DFT results

LaRuSi2 in No. 63, constrained to the LaFeSi2 lattice by GGA-PBEsol => mean density of states in a window of roughly ±0.2 eV centred on EF 0.557 states/eV per atom
V2CO in P63/mmc, +1.2% shear strain between [0001] and [1-100] by WC => mean density of states in a window of roughly ±0.2 eV centred on EF 0.607 states/eV per atom
Mg4PtRh in No. 65 by DFT-LDA => mean density of states in a window of roughly ±0.2 eV centred on EF 0.334 states/eV per atom
CaTi2In4 in I4/mmm by DFT-LDA => mean density of states in a window of roughly ±0.2 eV centred on EF 0.867 states/eV per atom
Sn2BAs in No. 63 by SCAN+rVV10 => mean density of states in a window of roughly ±0.2 eV centred on EF 0.413 states/eV per atom
Cs2Sc2Bi2S in I4/mmm by r²SCAN => mean density of states in a window of roughly ±0.2 eV centred on EF 0.265 states/eV per atom
USn in No. 123 by optB86b-vdW => mean density of states in a window of roughly ±0.2 eV centred on EF 2.415 states/eV per atom, Fermi-surface average of vF 1.774 10⁵ m/s, spin polarization P close to the Fermi level 58.58 %, maximum site-projected spin moment 2.315 μ_B
PtZn2Si in No. 194 by mTASK (remark: doubtful: the k-mesh, or the interpolation on it, may be too coarse) => mean density of states in a window of roughly ±0.2 eV centred on EF 0.182 states/eV per atom
Ir2AgCu3Al2 in R3m, +2% biaxial strain in the (0001) plane by optB88-vdW => mean density of states in a window of roughly ±0.2 eV centred on EF 0.427 states/eV per atom
ordered MnIn0.5Ga0.5 in No. 123 by TM => mean density of states in a window of roughly ±0.2 eV centred on EF 0.477 states/eV per atom, Fermi-surface average of vF 5.238 10⁵ m/s, spin polarization P close to the Fermi level -31.27 %, maximum site-projected spin moment 2.756 μ_B
Cd2SeTe in P4/nmm by DFT-LDA => mean density of states in a window of roughly ±0.2 eV centred on EF 0.334 states/eV per atom
CdAu2Ga in No. 194 by GGA-PBEsol => mean density of states in a window of roughly ±0.2 eV centred on EF 0.198 states/eV per atom
double perovskite Ba2FeMoO6 in Fm-3m by r2SCAN+SOC => mean density of states in a window of roughly ±0.2 eV centred on EF 0.183 states/eV per atom, maximum site-projected spin moment 3.889 μ_B, maximum on-site orbital magnetic moment (absolute value) 0.045 μ_B; vs lab value: ordered moment = 4.1 μB (for Fe, 10 K, neutron powder diffraction)
MgRh5P in P4/mmm, on the lattice of MgPt5P by GGA-PBEsol => mean density of states in a window of roughly ±0.2 eV centred on EF 1.140 states/eV per atom
LaPd4Al3 in No. 12, (0001) plane strained biaxially by +1% by r²SCAN => mean density of states in a window of roughly ±0.2 eV centred on EF 0.457 states/eV per atom, strain energy 2.229 meV/atom, mean in-plane stress σ∥ (positive = tensile) 2.133 GPa
Ba4Ga in No. 87 by r²SCAN => mean density of states in a window of roughly ±0.2 eV centred on EF 0.829 states/eV per atom, G_Hill 6.24 GPa, Young's modulus (Voigt–Reuss–Hill average) 15.84 GPa, elastic stiffness c11 14.86 GPa, elastic stiffness c12 10.47 GPa, elastic stiffness c13 5.78 GPa